CuAu-type CuInS2 by PET-OMat-S (machine-learned potential) → average volume per atom 22 A^3/atom [experiment: CuInS2 (I-42d): volume 21.22 Å³/atom (diffraction)]
tetragonal CaPd3B (P4mm, No. 99), +4.5% shear deformation between [001] and [110] by HSE06 → lowest zone-center optical phonon frequency (negative if imaginary) 105.8 1/cm
rhombohedral SrHfO3 (R-3c, No. 167) by r2SCAN → lowest zone-center optical phonon frequency (negative if imaginary) -33.54 1/cm, direction-averaged optical dielectric constant 4.078, mean long-wavelength refractive index 2.019, birefringence (ne − no) -0.026
tetragonal RhAu (I41/amd, No. 141), fixed RhPt cell by r2SCAN+D3(BJ) → net magnetic moment μ 0.5 μ_B/atom
tetragonal TaAu6Al (P4/mmm, No. 123) by HSE06 → average volume per atom 17 A^3/atom
SrYAgSe3 (Cmcm) by HSE06 → theoretical band gap 2.1 eV
tetragonal Ir3Ga2Al (P4/mmm, No. 123) by PBEsol → average volume per atom 14 A^3/atom
cubic V (Pm-3n, No. 223) by HISS → density of electronic states g(E) within roughly 0.4 eV on either side of the Fermi level 0.709 states/eV per atom, frequency of the highest optical mode at Γ in the computed cell 380.5 1/cm